DFT results

Calculations on the (110) surface of face-centered cubic Co (6.2 Å film) with DFT (r2SCAN) yield a work function of 4.60 eV. When Co (fcc, Fm-3m) is measured, the work function is 5 eV.
Calculations on the (001) surface of B1 YSb (15.5 Å film) with DFT-PBE yield a work function of 4.13 eV.
Calculations on a thin (11-20)-oriented layer of Cs2O (about 8 Å thick) with HSE06@PBE yield a theoretical E_gap of 1.86 eV.
With DFT-PBE, we obtain for neutral Va_Se (site 5 of 7) in trigonal ordered NbSe1.75Te0.25 in No. 156 (36-atom cell) (remark: doubtful) a density of electronic states g(E) within roughly 0.4 eV on either side of the Fermi level of 0.698 states/eV per atom.
With optB88-vdW, we obtain for the (110) surface of KNaH2 in P4/mmm (7.7 Å film) a theoretical E_gap of 2.82 eV.
With DFT-PBE, we obtain for cubic TcCo3 in No. 221 a formation energy per atom of 0.10 eV/atom.
With PBE+D3(BJ), we obtain for neutral Se_i in trigonal ordered W0.25Mo0.75S0.5Se1.5 in No. 156 (36-atom cell, from the pure elements) a ΔEf of 2.51 eV.
With HSE06@PBE, we obtain for the (0001) surface of trigonal Lu2O3 in No. 164 (5.6 Å film) a theoretical Eg^dir of 5.764 eV. Experiment gives bulk Lu2O3 (cubic, Ia-3) a band gap of 5.8 eV.
With PBE0@PBE, we obtain for monoclinic ordered Ge0.5Si0.5P in No. 8 a theoretical E_gap of 1.33 eV.
With DFT-PBEsol, we obtain for a neutral P vacancy (3-fold site) in MoNiP in P-62m (27-atom cell) a density of electronic states g(E) within roughly 0.4 eV on either side of the Fermi level of 0.643 states/eV per atom.
Calculations on Cr_Si in sillimanite (Al2SiO5) (1 in 4) with DFT-PBE yield a substitution energy of 3.59 eV.
With DFT-PBEsol, we obtain for tetragonal ordered Mg0.5Cd0.5SiAs2 in No. 82 a bulk modulus K of 65 GPa.
With r2SCAN+D4, we obtain for P_S (site 2 of 2) in monoclinic ordered LiInSe0.5S1.5 in No. 5 (16.7% P) a total spin moment ms of the cell of 1 Bohr magnetons and a largest local magnetic moment (spin contribution) of 0.445 Bohr magnetons.
Calculations on neutral Si_Pt (4-fold site) in tetragonal Pt2YSi2 in No. 129 (30-atom cell) with DFT-PBEsol yield an average outward breathing displacement of the defect's nearest neighbours of 0.055 Å and a largest atomic shift in the host crystal of 0.058 Å.
With rev-vdW-DF2, we obtain for LiNH2O3 in P21/c a mean layer spacing of 7.087 Å.
With DFT-PBEsol, we obtain for neutral Va_V (site 2 of 2) in orthorhombic ordered Hf0.5Ti0.5VO4 in No. 35 (24-atom cell) an average outward breathing displacement of the defect's nearest neighbours of 0.209 Å and a largest atomic shift in the host crystal of 0.788 Å.
With PBEsol+D3(BJ), we obtain for the (010) surface of orthorhombic GaAl2P2As in No. 44 (17.6 Å film) an ionization potential of 5.33 eV.
Calculations on a thin (10-10)-oriented layer of In2Sr (about 9 Å thick, with Bi for the outermost In) with WC yield a work function of 4.04 eV.
Calculations on hexagonal FeGe in P6/mmm with DFT (LDA) yield a density of electronic states g(E) within roughly 0.2 eV on either side of the Fermi level of 0.863 states/eV per atom, a spin polarisation near the Fermi level of -59.23 % and a largest local magnetic moment (spin contribution) of 1.298 Bohr magnetons. Experimentally, FeGe (P6/mmm) has an ordered moment of 1.5 μB (B35-type hexagonal kagome (CoSn type), single crystal, for Fe, neutron scattering).
Calculations on the (110) surface of Hf2CN in P4/mmm (4.5 Å film) with DFT-PBEsol yield a work function of 2.63 eV.
With DFT-PBEsol, we obtain for trigonal Zr2HfN3 in No. 164 a C33 of 442.2 GPa, a C44 of 201.7 GPa and a Hill-averaged Poisson ratio of 0.249.
Calculations on a thin (001)-oriented layer of ordered Hf0.5Zr0.5O2 (about 8 Å thick ({101} on the underlying tetragonal axes), with S for the outermost O) with HSE06@PBE yield an electron affinity of 4.22 eV.
With rSCAN, we obtain for neutral Sb_Ga (next to 4 Sb) in tetragonal Ga3AsSb2 in No. 119 (30-atom cell, from the pure elements) (remark: doubtful: it includes the strain energy of another functional's geometry) a ΔEf of 2.28 eV.
Calculations on neutral Va_Te (site 1 of 2) in triclinic ordered SnSSe0.5Te0.5 in No. 1 (24-atom cell, from the pure elements) with vdW-DF2 (remark: doubtful: it includes the strain energy of another functional's geometry) yield a ΔEf of -0.11 eV.